DFT results

Q: What does HSE06 give for ZnCr2O4 (Fd-3m)?
A: The electronic dielectric constant is 4.35.

Task: estimate the HSEsol result for MoPt2-type VPt2 (Immm) (remark: in its own antiferromagnetic order).
Answer: net magnetic moment μ 0.00 Bohr magnetons per atom

Q: What does HISS give for Hg3AsS4Cl (P63mc) (on the r2SCAN structure)?
A: The computed smallest valence-to-conduction band separation at the same k-point is 3.14 eV.

Q: What does PET-OMat, Reuss's bound at 300 K, on a structure that the potential relaxed and DFT didn't give for C15 Mo2Zr?
A: The bulk modulus B_0 is 182 GPa.
In experiments on it, the bulk modulus is 200.4 GPa (longitudinal and transverse sound velocities).